Calculated properties

At the PBEsol level, the cadmium magnesium selenide CdMgSe2 [P-6m2] (remark: doubtful) shows an electronic density of states near the Fermi level (within about 0.2 eV) of 0.073 states/eV per atom.

According to r²SCAN, SnGeSi2O8 [P1] (+1.5% uniaxial strain along [001]) has a lattice parameter a of 5.073 Å, a cell parameter along the b axis of 6.919 Å, a c-axis lattice parameter of 7.086 Å, a theoretical density of 2.894 g cm⁻³, a nearest-neighbor distance averaged over all atoms of 1.674 Å and a d_min(O–first shell) of 1.612 Å.

At the PET-OMat-S (machine-learned potential) level, CoAgAlAs [Pm] shows a bulk elastic modulus of 99 GPa.

At the CHGNet 0.3.0 (machine-learned potential) level, the barium lanthanum copper oxide Ba2LaCu3O7 [Pmmm] (under biaxial strain of -1.6% in the (001) plane) shows a strain energy of 4.677 meV per atom and a mean biaxial stress (tension positive) of -3.477 GPa.

According to BLYP, the Nb-W compound NbW [Cmmm] has an electronic density of states near the Fermi level (within about 0.2 eV) of 0.651 states/eV per atom and a mean Fermi velocity ⟨vF⟩ of 7.337 10⁵ m/s.

According to r2SCAN+D3(BJ), MoReS4 [R3m] (at 3 GPa) has a relative volume variation of -5.908 %.

At the PBE+U level, the europium tungsten boride Eu2WB2 [P42/mnm] shows a V/N of 20.9 Å³ per atom.

At the revPBE level, the vanadium niobium oxide VNbO4 [Imm2] (remark: doubtful: it includes the strain energy of another functional's geometry) shows a formation energy of -2.39 eV per atom.

At the rev-vdW-DF2 level, MnOF [Pnma] (under biaxial strain of -1% in the (100) plane) shows a magnetic moment per atom of 1.33 μB/atom.

According to PBEsol, the sodium lithium niobium oxide NaLiNb2O6 [R3] (under biaxial strain of +1.5% in the (11-20) plane) has a V/N of 12.1 Å³ per atom.

According to GW (G0W0 from PBE), Ge2SSe [P21/m] has a theoretical E_gap of 1.24 eV. Measurements on Ge2SSe (alloy, Pnma) find a band gap of 1.28 eV (optical absorption).

According to GW (G0W0 from PBE), the calcium zirconium oxide CaZrO3 [P4mm] has a theoretical minimum direct band gap of 5.352 eV.

According to SCAN, ReW2O9 [P-3m1] (-1% uniaxial strain along [11-20]) has a V/N of 13.5 Å³ per atom.

At the EAM (force field) level, the Pt-Cu-Al compound Pt4CuAl10 [I4/mmm] (-2.4% [110] uniaxial strain) shows a strain energy of 1.402 meV per atom and an axial stress under uniaxial loading (tensile positive) of -1.165 GPa.

At the PBEsol level, the magnesium zinc oxide Mg3ZnO4 [Imm2] (-2% [100] uniaxial strain) shows a theoretical E_gap of 2.42 eV.

According to PBEsol, the gallium aluminum nitride Ga3AlN4 [Pm] ((001) plane strained biaxially by -2.25%, remaining dimensions unchanged) has a strain energy of 17.34 meV per atom and a mean biaxial stress (tension positive) of -11.41 GPa.

At the PBEsol level, In4AlN5 [C2/m] (-2% biaxial strain in the (001) plane) shows a hole effective mass mh* harmonically averaged over directions of 0.494 m₀, a strain energy of 11.43 meV per atom and a mean biaxial stress (tension positive) of -7.881 GPa.

At the LDA level, the tin lead germanide SnPbGe2 [P-4m2] (-0.75% [100] uniaxial strain) shows a strain energy of 0.364 meV per atom and an axial stress under uniaxial loading (tensile positive) of -0.589 GPa.

According to PBEsol, monoclinic InGaO3 has a formation energy of -1.82 eV per atom.

According to MEAM (force field), rock-salt TiN (-2% [001] uniaxial strain) (remark: without LO-TO splitting) has a top zone-centre optical mode of 615 cm⁻¹.

According to BLYP, the rubidium technetium oxide RbTcO4 [I41/a] (P = 3 GPa) has an electron effective mass m* of 2.16 m₀.

According to revPBE+SOC, the Sr-Cd-La compound SrCd4La [F-43m] has an electronic density of states near the Fermi level (within about 0.2 eV) of 0.544 states/eV per atom.

According to PET-OMAD-S (machine-learned potential), In3As2Sb [Cm] (Cm ordering, 50% unlike pairs) has a GH of 22.70 GPa, a Hill Young's modulus EH of 58.89 GPa, a Voigt-Reuss-Hill Poisson ratio ν_VRH of 0.297, an estimated Vickers hardness (empirical correlation) of 3.427 GPa, a polycrystalline P-wave velocity of 3.738 km s⁻¹ and a shear sound speed (polycrystalline) of 2.007 km s⁻¹.

According to SevenNet-0 (machine-learned potential), the magnesium zinc sulfide Mg5ZnS6 [C2/m] (+2% [100] uniaxial strain) has a V/N of 17.8 Å³ per atom.